monoclinic CH₆N₄O₄ [P2₁/c] (8 GPa) was studied in HSE06+D3, where its calculated minimum direct band gap equals 3.145 eV.
WMnGaC [P-6m2] was studied in TASK, where its magnetization M equals 0.57 μB/atom.
Within r²SCAN, orthorhombic BeCd₃SeTe₃ [Amm2] is found to have a cell volume per atom of 30.3 Å³/atom.
Within PET-OMat-S (machine-learned potential), monoclinic SnGe₅SeTe₅ [Cm] (uniaxially strained by -1.5% along [001]) is found to have a cell volume per atom of 28.5 Å³/atom.
tetragonal PbSnTe₂ [P4/mmm] (-2.25% biaxial strain parallel to (001)) was studied in GGA-PBEsol, where its calculated bandgap equals 0.00 eV.
Within LAK, Nb₂AlC MAX phase [P6₃/mmc] (+3.6% shear deformation between [11̄00] and [112̄0]) is found to have a DOS near EF (about ±0.2 eV) of 0.351 states/eV per atom.
Si2PN3 [P21] was studied in GGA-PBEsol, where its E_onset (α = 10 μm⁻¹) equals 2.634 eV, its reflectance (589 nm) equals 27.98 %, its RI at 589 nm equals 3.246, its Im(ñ) at 589 nm equals 0.004, its RI at 193 nm equals 2.384 and its Im(ñ) at 193 nm equals 1.982.
monoclinic bismuth selenide iodide [P2₁/m] (-0.5% biaxial strain parallel to (100)) was studied in r2SCAN+D3(BJ), where its electron effective mass m* equals 0.25 m0.
Within HSEsol, zircon-type bismuth vanadium tetraoxide (uniaxially strained by +2.25% along [001]) is found to have a calculated bandgap of 3.75 eV.
tetragonal Hf₈FeCoZn₂ [I4/mmm] was studied in GGA-PBEsol, where its aggregate shear-wave velocity VS equals 2.154 km s⁻¹ and its ΘD (elastic) equals 273.4 K.
kesterite-type copper zinc tin sulphide (+2.4% biaxial strain parallel to (110)) was studied in GGA-PBEsol, where its cell volume per atom equals 20.0 Å³/atom. As measured, unstrained Cu2ZnSnS4 (I-4) has a volume of 20.02 Å³/atom (293 K, diffraction).
orthorhombic BeSe₂ [Pnnm] (4 GPa) was studied in HSE, where its lattice parameter a equals 4.803 angstrom, its lattice constant b equals 5.800 angstrom, its c-axis lattice parameter equals 3.591 angstrom, its ρ_calc equals 5.542 g cm⁻³, its nearest-neighbor distance averaged over all atoms equals 2.360 angstrom and its shortest Se–X distance (X in the first shell) equals 2.344 angstrom.